Calculated properties

formula & space group & case & functional & calculated E$_{g}$ [eV] & experimental value \\
\hline
Cu2ZnI4 & I-42m & (101) surface, 21.3 Å film & sX-LDA & 3.3 & Cu2ZnI4 (I-42m): band gap = 3.1 eV (film, optical absorption) \\